Computed values

With r²SCAN, we obtain for Ru2CeB2 (Fddd) an enthalpy of formation of -0.60 eV/atom. With r²SCAN, we obtain for MgKBO3 (P2_13) an enthalpy of formation of -2.63 eV/atom. With r2SCAN+rVV10, we obtain for Ag2GeS3 (Cmc2_1) an enthalpy of formation of -0.28 eV/atom. Experimentally, Ag2GeS3 (Cmc21) has a formation enthalpy of -198 kJ/mol (298 K, EMF). With r²SCAN, we obtain for Ti12Al4N7 (P6_3mc) (spin polarisation off) an enthalpy of formation of -1.41 eV/atom. With r²SCAN, we obtain for LuMnSn2 (Pbam) an enthalpy of formation of -0.41 eV/atom. With r²SCAN, we obtain for Ni2ZrCaSi2 (P-3m1) an enthalpy of formation of -0.73 eV/atom. Calculations on HfTeSe (P3m1) with r2SCAN+D4 yield an enthalpy of formation of -1.26 eV/atom. Calculations on AlRe2 (I4/mmm) with r²SCAN yield an enthalpy of formation of -0.31 eV/atom. With r2SCAN+rVV10, we obtain for Al2SrSb2O7 (R32) an enthalpy of formation of -2.56 eV/atom. Calculations on Ho5BTe4 (I4) with r²SCAN yield an enthalpy of formation of -1.34 eV/atom. With r2SCAN+D4, we obtain for Nb2Se2S (P2_1/m) an enthalpy of formation of -1.07 eV/atom. Calculations on Ga2NiNd (Cmmm) with BEEF-vdW yield an enthalpy of formation of -0.61 eV/atom. With r²SCAN, we obtain for NaLa2TaO6 (P21/c) an enthalpy of formation of -3.37 eV/atom. With r²SCAN, we obtain for TaGa (P213) an enthalpy of formation of -0.07 eV/atom. Calculations on Sr3ScB3O9 (R-3) with r²SCAN yield an enthalpy of formation of -3.18 eV/atom. With r²SCAN, we obtain for Rh4Fe3Ge (Im-3m) an enthalpy of formation of -0.29 eV/atom. With r2SCAN+D4, we obtain for hexagonal GST-147 (spin polarisation off) an enthalpy of formation of -0.11 eV/atom. In the lab, GeSb4Te7 (layered tetradymite-like, P-3m1) shows a formation enthalpy of -135.32 kJ/mol (298 K, silver-saturated, extrapolated from 455-505 K, EMF of galvanic cells). With r²SCAN, we obtain for La2Ni3Ge (P-6m2) an enthalpy of formation of -0.50 eV/atom. Calculations on PtGa (P213) with r²SCAN yield an enthalpy of formation of -0.67 eV/atom. Measurements on PtGa (P213) find a formation enthalpy of -115 kJ/mol (give or take 0.024, by direct synthesis calorimetry). Calculations on CaLa5Sn3 (P63/mcm) with r²SCAN yield an enthalpy of formation of -0.73 eV/atom. With r²SCAN, we obtain for Ag4Cd3Al (P4/mmm) an enthalpy of formation of -0.05 eV/atom. With r²SCAN, we obtain for PbAu (P6_3/mmc) an enthalpy of formation of -0.10 eV/atom. With r2SCAN+rVV10, we obtain for SnGe4O9 (C2) an enthalpy of formation of -1.75 eV/atom. With r2SCAN+rVV10, we obtain for Pd3AuBi6Sb2 (R-3) an enthalpy of formation of -0.18 eV/atom. With r²SCAN, we obtain for Ti3NiSi3 (C2/m) an enthalpy of formation of -0.80 eV/atom. With r2SCAN+rVV10, we obtain for CdLi2GeO4 (Pmn2_1) an enthalpy of formation of -1.97 eV/atom. Calculations on ordered Ge0.0625Si0.9375F4 (P-43m) with rev-vdW-DF2 yield an enthalpy of formation of -3.14 eV/atom. Calculations on TlUF6 (Fm-3m) with r2SCAN+rVV10 yield an enthalpy of formation of -3.33 eV/atom. Calculations on V2Ti (I4/mmm) with r²SCAN yield an enthalpy of formation of -0.02 eV/atom. With r²SCAN, we obtain for GaNb7 (Im-3m) an enthalpy of formation of -0.10 eV/atom. With r²SCAN, we obtain for Nb3Zr (Immm) an enthalpy of formation of 0.07 eV/atom. With r2SCAN+rVV10, we obtain for In4La (Imma) an enthalpy of formation of -0.49 eV/atom.